{"formula": "indium monoselenide", "case": "free-standing 2D crystal, biaxially strained in plane by +3%", "xc": "r²SCAN", "min. optical phonon freq. at Γ (imag. as negative) [cm⁻¹]": 67.79}
{"formula": "orthorhombic K2CuAs", "sg": "No. 63", "case": "3 GPa", "xc": "PET-MAD-S 1.6 (machine-learned potential)", "volume [Å³/atom]": 25.0}
{"formula": "trigonal Ga5InN6", "sg": "No. 156", "xc": "r2SCAN0", "calculated minimum direct band gap [eV]": 2.798}
{"formula": "cubic scandium phosphide", "sg": "No. 216", "xc": "PBEsol", "total (electronic + ionic) dielectric constant": 13.0}
{"formula": "orthorhombic MgZn3O4", "sg": "No. 38", "xc": "rigid-ion Morse (force field)", "configurational energy (I-42m ordering taken as zero) [meV atom⁻¹]": 0.756}
{"formula": "CoNiAu2Sn4", "sg": "P2/m", "case": "+3% biaxial strain in the (100) plane", "xc": "LAK", "density of states within about 0.2 eV of the Fermi energy [states/eV per atom]": 0.462}
{"formula": "trigonal lithium aluminum disulfide", "sg": "No. 156", "case": "(0001) in-plane biaxial strain of -1.5%", "xc": "PBEsol", "cell length a [Å]": 3.697, "unit-cell parameter c [Å]": 6.463, "density ρ [g/cc]": 2.128, "avg. NN distance r_NN [Å]": 2.219, "shortest S–X distance (X in the first shell) [Å]": 2.124, "largest S–ligand distance in the first coordination shell [Å]": 2.567}
{"formula": "ReRh", "sg": "P4/mmm", "case": "+1% uniaxial strain along [110]", "xc": "PET-OMAD-S (machine-learned potential)", "volume [Å³/atom]": 14.0}
{"formula": "Ta3Nb4VC4", "sg": "P3m1", "xc": "PBEsol", "formation energy [eV/atom]": -0.57}
{"formula": "MgZnO2", "sg": "P-4m2", "case": "+1% biaxial strain in the (001) plane, other dimensions held", "xc": "rigid-ion Morse (force field)", "remark": "without LO-TO splitting", "highest phonon wavenumber at q = 0 (without LO–TO splitting) [cm⁻¹]": 586}
{"formula": "trigonal YGa5N6", "sg": "No. 156", "xc": "PET-MAD-S 1.6 (machine-learned potential)", "C11 [GPa]": 287.0, "C12 [GPa]": 100.0, "C13 [GPa]": 93.60, "C33 [GPa]": 337.5, "C44 [GPa]": -154.4}
{"formula": "monoclinic Ge2SeTe", "sg": "No. 8", "xc": "SevenNet-l3i5 (machine-learned potential)", "volume [Å³/atom]": 26.1}
{"formula": "C14 TaCr2", "case": "(11-20) in-plane biaxial strain of -1.2%", "xc": "PBE", "density of states within about 0.4 eV of the Fermi energy [states/eV per atom]": 0.981, "ΔE vs. the undeformed cell [meV atom⁻¹]": 4.946, "mean in-plane stress σ_∥ (positive = tensile) [GPa]": -4.624}
{"formula": "tin monoxide", "case": "free-standing 2D crystal", "xc": "PBEsol", "conduction band minimum below the vacuum level [eV]": 2.52}
{"formula": "monoclinic ScAlN2", "sg": "No. 12", "xc": "r2SCAN+D3(BJ)", "configurational energy (Cm ordering taken as zero) [meV atom⁻¹]": -17.38}
{"formula": "monoclinic Y6ScInN8", "sg": "No. 12", "case": "-2.4% strain applied along the [001] axis", "xc": "LDA", "volume [Å³/atom]": 13.2}
{"formula": "triclinic InSbTe3", "sg": "No. 2", "xc": "PBE+D3(BJ)", "cell length a [Å]": 4.260, "cell parameter along the b axis [Å]": 7.374, "unit-cell parameter c [Å]": 10.09, "density ρ [g/cc]": 6.694, "avg. NN distance r_NN [Å]": 2.981}
{"formula": "Chevrel-phase BaMo6S8", "case": "(0001) in-plane biaxial strain of -1%", "xc": "PBEsol", "density of states within about 0.4 eV of the Fermi energy [states/eV per atom]": 0.531, "ΔE vs. the undeformed cell [meV atom⁻¹]": 1.486, "mean in-plane stress σ_∥ (positive = tensile) [GPa]": -1.412}
{"formula": "W3VS7Se", "sg": "P3m1", "case": "-2.4% biaxial strain in the (0001) plane", "xc": "PBE+D3(BJ)", "volume [Å³/atom]": 16.7}
{"formula": "Al4P2AsSb", "sg": "Pmm2", "xc": "SevenNet-l3i5 (machine-learned potential)", "Voigt–Reuss–Hill shear modulus [GPa]": 31.46, "polycrystalline Young's modulus (Hill) [GPa]": 81.43, "Poisson's ratio (Hill)": 0.294, "theoretical Vickers hardness (H_v, empirical model) [GPa]": 4.751, "polycrystalline longitudinal elastic wave velocity v_l [km/s]": 5.791, "S-wave velocity of the polycrystalline material [km/s]": 3.128}
{"formula": "tetragonal Al4PSbAs2", "sg": "No. 82", "case": "(110) in-plane biaxial strain of +2.4%", "xc": "MACE-MPA-0 (machine-learned potential)", "ΔE vs. the undeformed cell [meV atom⁻¹]": 11.83, "mean in-plane stress σ_∥ (positive = tensile) [GPa]": 3.195}
{"formula": "Sc2InAlO6", "sg": "R3", "xc": "MACE-MPA-0+D3(BJ) (machine-learned potential)", "remark": "without LO-TO splitting", "highest phonon wavenumber at q = 0 (without LO–TO splitting) [cm⁻¹]": 652}
{"formula": "γ-stannous fluoride", "case": "(001) in-plane biaxial strain of -1%", "xc": "PBEsol", "total (electronic + ionic) dielectric constant": 17.4}
{"formula": "trigonal Cd2SSe", "sg": "No. 156", "xc": "SevenNet-0 (machine-learned potential)", "volume [Å³/atom]": 28.1}
{"formula": "trigonal Al3PAsSb", "sg": "No. 156", "case": "same cell size and shape as Ga3PAsSb", "xc": "PBE", "calculated minimum direct band gap [eV]": 0.579}
{"formula": "orthorhombic W2Nb2Si3Ge", "sg": "No. 25", "xc": "PET-OMAD-S (machine-learned potential)", "volume [Å³/atom]": 15.4}
{"formula": "cubic BaSrHf2O6", "sg": "No. 225", "xc": "PW91", "formation energy [eV/atom]": -3.59}
{"formula": "anatase (titanium dioxide)", "case": "3 GPa", "xc": "HSE03", "calculated band gap [eV]": 3.34, "lab value": "TiO2 (anatase, I41/amd) at ambient pressure: band gap 3.2 eV"}
{"formula": "rhombohedral AuAg", "sg": "No. 166", "xc": "PBE", "volume [Å³/atom]": 18.0}
{"formula": "trigonal Tl2TiF6", "sg": "No. 164", "xc": "PET-MAD-S 1.6 (machine-learned potential)", "K_0 [GPa]": 35}
{"formula": "HfNbSn2S8", "sg": "Cm", "case": "+0.5% biaxial strain in the (100) plane", "xc": "PBE+D3(BJ)", "largest Hf–ligand distance in the first coordination shell [Å]": 2.588, "lattice strain Δd/d_0 of the (100) planes [%]": -0.336}
{"formula": "tetragonal Ag2Li3F5", "sg": "No. 139", "case": "1.5 GPa", "xc": "PBEsol", "volume [Å³/atom]": 10.2}